DFT results

r2SCANh run on germanium arsenide (C2/m) finished: calculated smallest direct gap = 2.32 eV, calculated band gap in the presence of spin-orbit coupling = 1.84 eV, volumetric mass density = 4.69 g cm⁻³, decomposition energy ΔEd (compound minus competing phases) = 17 meV per atom [experiment: GeAs (monoclinic layered, C2/m): band gap = 0.8 eV (single crystal, 77 K, scanning tunnelling spectroscopy); GeAs (tetragonal high-pressure phase (distorted NaCl), quenched, I4mm): density = 6.1 g/cm³ (X-ray density)]